Fe2CoNi in P2/m; DFT (PBEsol); net moment: 1.86 μB/atom
CaPbHf2O6 in Amm2; DFT (PBE); hole mass (harmonic mean over directions): 0.584 m_e
β-Sn in I41/amd, P = 3 GPa; DFT (PBEsol); volume: 25.5 Å³/atom; vs measured: Sn (I41/amd) at ambient pressure: volume 27.05 Å³/atom (diffraction)
ordered W0.4Mo0.6 in Fmmm; DFT (r2SCAN); volume: 15.8 Å³/atom
ScPb2SbO6 in P4/mmm, -3% uniaxial strain along [110]; DFT (PBEsol); lattice constant a: 5.658 Å; lattice constant c: 4.100 Å; density: 8.574 g/cm³; mean distance to the nearest neighbour: 2.143 Å; shortest distance from Sc to its first shell of neighbours: 2.010 Å; longest distance from Sc to its first shell of neighbours: 2.114 Å
Pb2HfTiO6 in I4/m; DFT (PBEsol) (remark: without LO-TO splitting); top optical phonon: 802 cm-1
Sr2TiSnO6 in P4/mmm, P4/mmm atomic arrangement with 33% mixed pairs; DFT (PBEsol); density: 5.752 g/cm³; mean distance to the nearest neighbour: 2.123 Å
MnFeCoNi5 in Pmm2, (001)-plane biaxial strain: +1%; MEAM (force field); energy relative to the unstrained cell: 1.681 meV/atom; mean in-plane stress, positive in tension: 2.349 GPa
ordered Si0.5Sn0.5 in Fm-3m; DFT (PBEsol); density of states within about 0.2 eV of the Fermi level: 0.532 states/eV per atom; mean Fermi velocity: 13.00 10⁵ m/s
YSc2Al3N6 in Cm; PET-OMat-S+D3(BJ) (machine-learned potential); lowest optical phonon at the zone centre (negative if imaginary): 71.72 cm⁻¹
CuRuRhNiAl4 in Pmm2; PET-MAD-S 1.6 (machine-learned potential); volume: 12.8 Å³/atom
IrRh2Al3 in C2/m, (001)-plane biaxial strain: -1.2%; DFT (PBEsol); mean in-plane stress, positive in tension: -5.458 GPa
zinc-blende ZnSe in F-43m; DFT (r2SCAN); volume: 22.8 Å³/atom; vs measured: volume 22.55 Å³/atom (diffraction)
ordered Sr0.5Ca0.5TiO3 in I-42m; DFT (PBEsol); energy of formation: -3.27 eV/atom
PtNi3Al4 in R3, uniaxial [0001] strain of +1%, laterally clamped; DFT (PBEsol); mean distance to the nearest neighbour: 2.428 Å; shortest distance from Ni to its first shell of neighbours: 2.417 Å; longest distance from Ni to its first shell of neighbours: 2.916 Å
NaSnN in P63mc, -1% strain applied along the [0001] axis; DFT (PBEsol); lattice constant a: 3.324 Å; lattice constant c: 10.78 Å; density: 5.016 g/cm³; mean distance to the nearest neighbour: 2.293 Å; shortest distance from N to its first shell of neighbours: 2.199 Å; longest distance from N to its first shell of neighbours: 2.199 Å; vs measured: unstrained NaSnN (P63mc): a = 3.331, c = 10.892 Å (220 K, diffraction)
WTi4C5 in R-3m, (10-10)-plane biaxial strain: +3%; GFN1-xTB (tight binding); energy relative to the unstrained cell: 25.01 meV/atom; mean in-plane stress, positive in tension: 13.31 GPa
CrAuO2 in R-3m, P = 10 GPa; HSE03; largest spin moment on one atom: 2.425 μB
Hg2ClI in I4mm; GLLB-SC; hole mass (harmonic mean over directions): 0.882 m_e
ordered Mg0.25Zn0.75O in P3m1, +1.5% strain applied along the [0001] axis; rigid-ion Morse (force field); volume: 11.8 Å³/atom
YAlS3 in R-3c; DFT (PBEsol); theoretical smallest direct gap: 1.331 eV
GeSb7 in R3m; MACE-MPA-0 (machine-learned potential); lowest optical phonon at the zone centre (negative if imaginary): 46.53 cm⁻¹
beta-Hg2MoO4 in P21/c, +1.6% strain applied along the [001] axis; r2SCAN+D3(BJ); hole mass (harmonic mean over directions): 0.840 m_e; energy relative to the unstrained cell: 0.271 meV/atom; uniaxial stress, positive in tension: 0.337 GPa
CuAu-ordered Ga0.5Al0.5N in P-4m2; DFT (r2SCAN); volume: 10.9 Å³/atom